Crystal; Space group; Case; Method; Remark; Result; expt.
ScIn2Al3N6; P3m1; -; vdW-DF-C09; -; computed Eg 0.87 eV; -
FeAuNi2; R-3m; -; EAM (force field); -; "isotropic shear modulus μ (Hill approximation) 35.17 GPa; polycrystalline Young's modulus (Hill) 96.95 GPa; elastic tensor component C11 190.2 GPa; elastic tensor component C12 106.8 GPa; elastic tensor component C13 94.70 GPa; elastic tensor component C33 222.8 GPa"; -
SnGeSb4Te8; No. 8; under biaxial strain of -2.4% in the (001) plane; GGA-PBEsol; -; "strain energy Es 10.61 meV per atom; mean in-plane stress σ∥ (positive = tensile) -2.119 GPa"; -
CuPt-ordered In2AsSb; -; under biaxial strain of +0.75% in the (10-10) plane; CHGNet 0.3.0 (machine-learned potential); -; cell volume per atom 32.7 Å^3/atom; -
NiAgAl6 intermetallic; No. 187; -; PET-OMat-S (machine-learned potential); -; cell volume per atom 16.4 Å^3/atom; -
Au4GeSiSb4; Amm2; -; GGA-PBEsol; -; ΔEf 0.14 eV/atom; -
Pb2SeTe; Imma; -; LDA; doubtful: it includes the strain energy of another functional's geometry; total-energy difference E − E(ordered R-3m) 15.12 meV per atom; -
MgCdSn2O6; R3; +3% uniaxial strain along [0001]; r²SCAN; -; "harmonic average of the effective mass of holes over crystal directions 2.182 m_e; strain energy Es 5.308 meV per atom; uniaxial stress (tension positive) 4.933 GPa"; -
HgTe; F-43m; +1.6% uniaxial strain along [110]; MACE-MPA-0 (machine-learned potential); -; min. optical phonon freq. at Γ (imag. as negative) 93.84 cm^-1; -
scandium gallium nitride (ScGaN2); No. 123; under biaxial strain of +3% in the (001) plane; PET-OMat-S (machine-learned potential); -; "strain energy Es 19.02 meV per atom; mean in-plane stress σ∥ (positive = tensile) 8.711 GPa"; -
manganese iron telluride (MnFeTe2); No. 164; under biaxial strain of +0.5% in the (0001) plane; r2SCAN+rVV10; -; computed Eg 0.00 eV; -
Fe3Co2O5; R-3m; -0.5% uniaxial strain along [0001]; GGA-PBEsol; doubtful; cell length c 34.55 Å; -
CdZnSSe; No. 156; -; GGA-PBE; -; harmonic average of the effective mass of holes over crystal directions 0.331 m_e; -
TiSiO4; No. 216; initialized in the F-43m phase; GW (G0W0@LDA); -; computed Eg 7.25 eV; -
ScPb2TaO6; Pmm2; +2% uniaxial strain along [001]; HSEsol; -; computed minimum direct band gap 3.699 eV; -
tantalum tungsten carbide (Ta3WC4); No. 221; -; r2SCAN+D3(BJ)+SOC; -; "Poisson's ratio νH in the Hill approximation 0.223; longitudinal wave speed cL in a polycrystal 6.758 km/s; transverse sound velocity vt of the polycrystalline aggregate 4.033 km/s; elastic-constant Debye temperature TD 601.2 K"; -
lead mercury telluride (PbHgTe2); No. 166; -; GGA-PBEsol; -; "DOS near EF (about ±0.2 eV) 0.350 states/eV per atom; average band velocity magnitude at EF 6.989 10⁵ m/s"; -
SnSiC2; No. 156; uniaxial strain ε = +3% along [1-100]; PET-MAD-S 1.6 (machine-learned potential); -; cell volume per atom 13.4 Å^3/atom; -
Nb3AsP2; No. 5; under biaxial strain of -0.8% in the (001) plane; PET-OMAD-S (machine-learned potential); -; "strain energy Es 2.509 meV per atom; mean in-plane stress σ∥ (positive = tensile) -3.176 GPa"; -
Co5Ni3Si2Ge2; Pmm2; -; GGA-PBE; -; magnetic moment per atom 0.08 Bohr magnetons per atom; -
marcasite-type RuAs2; -; uniaxial strain ε = -0.75% along [010]; HSE06+D3(BJ)-ATM; -; computed Eg 0.96 eV; unstrained RuAs2 (Pnnm): band gap 0.69 eV (powder, temperature-dependent resistivity)
MgZnIn4N4F4; No. 216; -; GGA-PBE; -; cell volume per atom 14.9 Å^3/atom; -
α-PbO2-type MgH2; -; under biaxial strain of +2% in the (001) plane; GGA-PBEsol; -; electron effective mass m* 0.41 m_e; -
Ru3Co intermetallic; No. 25; with the lattice vectors of Ru3Ir; vdW-DF2; -; computed Eg 0.00 eV; -
hexagonal diamond Sn; P63/mmc; -3% biaxial strain in the (11-20) plane; GGA-PBEsol; -; min. optical phonon freq. at Γ (imag. as negative) 13.72 cm^-1; -
rock-salt SrTe; -; -; PBE+D3; -; cell volume per atom 36.9 Å^3/atom; -
WMo2N3; Cmc21; at 5 GPa; optB88-vdW; -; DOS near EF (about ±0.4 eV) 0.466 states/eV per atom; -
AlBNP; No. 8; -; r²SCAN; -; "unit-cell parameter a 12.21 Å; lattice parameter b 3.152 Å; cell length c 5.074 Å; mass per unit volume 2.859 g/cm3; average nearest-neighbour interatomic distance 1.795 Å; conventional-cell β 100.1 °"; -
HfWO4; Pc; -1.5% biaxial strain in the (100) plane; MACE-MPA-0 (machine-learned potential); -; mean in-plane stress σ∥ (positive = tensile) -4.748 GPa; -
rhenium molybdenum oxide (Re2MoO9); No. 139; 56% unlike-species pairs, I4/mmm ordering; PET-OMat-S (machine-learned potential); -; total-energy difference E − E(ordered P4/mmm) 0.856 meV per atom; -
cesium potassium nickel fluoride (CsKNiF6); No. 216; -; SCAN; -; cell volume per atom 16.6 Å^3/atom; -
strontium cerium oxide (SrCeO3); No. 156; under biaxial strain of -1.5% in the (0001) plane; GGA-PBE; -; cell volume per atom 15.5 Å^3/atom; -